DFT results

Crystal & Space group & Case & Method & Remark & Result & experiment \\
\hline
BiLiSe$_{2}$ & R$\bar{3}$m & - & r2SCAN meta-GGA & - & ion-clamped dielectric constant (r²SCAN) 10.75 & - \\
RaTe & Fm$\bar{3}$m & - & r2SCAN+rVV10 & - & ΔE$_{f}$ -1.99 eV per atom & - \\
Au$_{7}$Nb & Fm$\bar{3}$m & - & r2SCAN meta-GGA & - & density ρ 17.18 g/cc; E$_{hull}$ (compound itself excluded from the hull) 181 meV atom⁻¹; energy of cohesion 3.68 eV per atom; N(E$_{F}$) 0.55 per eV per atom & - \\
CuZn3S4 & I-42m & slab: large & RPBE & - & energy of adsorption of COOH (GGA-RPBE) -0.65 eV; energy of adsorption of HCOO (GGA-RPBE) 0.13 eV; DFT-RPBE adsorption energy of COOH relative to that of HCOO -0.78 eV & - \\
IrSi$_{2}$ & P4/mbm & - & r2SCAN meta-GGA & - & net magnetization 0.00 Bohr magnetons per atom & - \\
Co$_{2}$Zr$_{6}$NaCsP$_{4}$S$_{4}$ & R$\bar{3}$m & - & r2SCAN meta-GGA & - & calculated band-gap energy 0.00 eV & - \\
Pt$_{3}$PdBa$_{4}$Si$_{4}$ & R3 & - & r2SCAN meta-GGA & - & ΔE$_{f}$ -1.01 eV per atom & - \\
Zn$_{7}$GeS$_{16}$H$_{16}$ & C2 & (100) face & r2SCAN meta-GGA & - & surface energy 0.20 J/m² & - \\
CuNaK$_{2}$GeSi$_{3}$ & Pmn2$_{1}$ & - & HSE06 hybrid DFT & - & calculated smallest direct gap 1.08 eV; calculated E$_{g}$^SOC 0.94 eV & - \\
Ni$_{3}$Zr$_{3}$Sb$_{4}$ & I$\bar{4}$3d & - & r2SCAN+rVV10 & - & volume 18.6 Å^3/atom & volume 18.60 Å³/atom (295 K, diffraction) \\
hcp La & P6$_{3}$/mmc & no spin & r2SCAN+rVV10 & - & ΔE$_{f}$ 0.03 eV per atom & - \\
AlCo$_{2}$B$_{2}$ & Cmmm & - & r2SCAN meta-GGA & - & volume 8.8 Å^3/atom & - \\
GdBaO$_{2}$F & Imma & - & HSE06 hybrid DFT & with a line 87% as strong at 272 cm⁻¹ & position of the strongest Raman peak above 50 cm⁻¹ (HSE06) 170 1/cm & - \\
CuAgSrSiTe$_{4}$ & I$\bar{4}$ & (101) face & r2SCAN meta-GGA & perhaps lowered by a distortion & surface energy 0.30 J/m² & - \\
Rh$_{3}$Ni$_{2}$La & P6/mmm & (21$\bar{3}$2) face, no spin & r2SCAN meta-GGA & - & surface energy 2.01 J/m² & - \\
Mo$_{2}$TaRuSc$_{17}$O$_{36}$ & P1 & - & HSE06 hybrid DFT & - & calculated band-gap energy 2.10 eV & - \\